Within DFT-LDA, In1 N4 Sc3 in P21/m, no. 11 (-0.75% uniaxial strain along [100]) is found to have a computed band gap of 0.71 eV. Within GGA-PBEsol, Ti2CuAl in P4/mmm (-1% biaxial strain in the (001) plane) is found to have a computed band gap of 0.00 eV. Al1 Cu1 S2 in P63/mmc, no. 194 (on the lattice of CuGaS2) was studied in MS2, where its computed band gap equals 1.77 eV. Experiment gives unstrained Al1 Cu1 S2 (chalcopyrite, I-42d) a band gap of 3.49 eV (300 K, direct, electroreflectance). Within GGA-PBEsol, C1 Cu4 S6 Si1 in C2, no. 5 is found to have a computed band gap of 0.70 eV. Ga2Ir in P4/mmm (on the lattice of Ga2Cu) was studied in DFT-LDA, where its computed band gap equals 0.00 eV. Ge9 Si3 Sn4 in Cm, no. 8 (-1% biaxial strain in the (100) plane) was studied in TPSS, where its computed band gap equals 0.00 eV. Ba1 F4 Zn1 in R-3m, no. 166 was studied in HSE06@PBE, where its computed band gap equals 5.90 eV. Within DFT-LDA, Ba1 O6 Sn3 Sr2 in C2, no. 5 (-3.6% biaxial strain in the (001) plane) (remark: doubtful: the gap is so narrow that the bands may be crossed or inverted) is found to have a computed band gap of 0.12 eV. Hf1 O4 Si1 in P-421m, no. 113 (at 10 GPa) was studied in HSE, where its computed band gap equals 4.88 eV. In experiments on Hf1 O4 Si1 (amorphous) at ambient pressure, the band gap is 6.0 eV. Within DFT-LDA, WReO6 in P4/mmm (+1% uniaxial strain along [001]) is found to have a computed band gap of 0.00 eV. Within r2SCAN+D3(BJ), In2Al2N3Sb in P3m1 (at 0.5 GPa) is found to have a computed band gap of 0.00 eV. Cr1 Ga2 Sc1 in Pmmm, no. 47 (on the lattice of ScNbGa2) was studied in SCAN, where its computed band gap equals 0.00 eV. Within PW91, ScGeSe2I in I-4m2 is found to have a computed band gap of 0.90 eV. Within GW (G₀W₀@PBE), Bi1 Sb1 Se2 Te1 in R3m, no. 160 (remark: doubtful: the gap is so narrow that the bands may be crossed or inverted) is found to have a computed band gap of 0.11 eV. Measurements on Bi1 Sb1 Se2 Te1 (alloy, R-3m) find a band gap of 0.26 eV (5 K, onset of infrared transmittance). TiSiO4 in Cmmm (+4.5% uniaxial strain along [001], other dimensions held) was studied in HSE, where its computed band gap equals 2.66 eV. Within HSE06@PBE, Cs4RbF5 in C2/m is found to have a computed band gap of 7.24 eV. As1 Fe4 in P-43m, no. 215 was studied in GGA-PBE, where its computed band gap equals 0.00 eV. Within PBE0, As3 Ga1 In2 in I-4m2, no. 119 is found to have a computed band gap of 1.15 eV. t-Se (+1.6% uniaxial strain along [11-20]) was studied in GLLB-SC, where its computed band gap equals 1.00 eV. When unstrained Se (hexagonal, P3121) is measured, the band gap is 1.77 eV. Ca1 Fe1 H6 Mg1 in F-43m, no. 216 (+1.5% biaxial strain in the (110) plane) was studied in GW (G₀W₀@PBE), where its computed band gap equals 2.61 eV. Within HSE06+D4, Al1 As1 Ga3 Sb3 in Cm, no. 8 is found to have a computed band gap of 0.49 eV. Within r2SCAN+D3(BJ), CuTe2I in P21/c (+6.75% shear strain between [001] and [010]) is found to have a computed band gap of 0.82 eV. In experiments on unstrained CuTe2I (P21/c), the optical gap is 1.2 eV (single crystal, 298 K, spectral reflectance). Within GGA-PBEsol, Si3 Sn5 in Cm, no. 8 (+2.25% shear strain between [010] and [001]) is found to have a computed band gap of 0.00 eV. Ag1 Sn1 in P3m1, no. 156 was studied in r²SCAN, where its computed band gap equals 0.00 eV. Al2 C3 Hf5 in R-3m, no. 166 (-3.6% biaxial strain in the (0001) plane) was studied in rVV10, where its computed band gap equals 0.00 eV. A sheet of InGaSe2 (+1.5% biaxial strain in its plane) was studied in optB86b-vdW, where its computed band gap equals 1.28 eV. Within GGA-PBE, Cd1 Cu2 O4 Sn1 in P-3m1, no. 164 (-3% uniaxial strain along [1-100]) is found to have a computed band gap of 0.00 eV. Ge1 Ta1 in I41md, no. 109 was studied in WC, where its computed band gap equals 0.00 eV. As1 C2 Cl1 Fe4 in P-6m2, no. 187 was studied in GGA-PBEsol, where its computed band gap equals 0.00 eV. Al3 Ga5 Se8 in P3m1, no. 156 (+1% biaxial strain in the (0001) plane) was studied in HSE06@PBE, where its computed band gap equals 1.57 eV. Cu1 Pb2 Zr1 in P4/nmm, no. 129 (on the lattice of ZrCuSn2) was studied in GGA-PBEsol, where its computed band gap equals 0.00 eV. Al1 Ga1 In2 O6 in P-6m2, no. 187 (+2.4% uniaxial strain along [0001]) was studied in GGA-PBEsol, where its computed band gap equals 1.71 eV.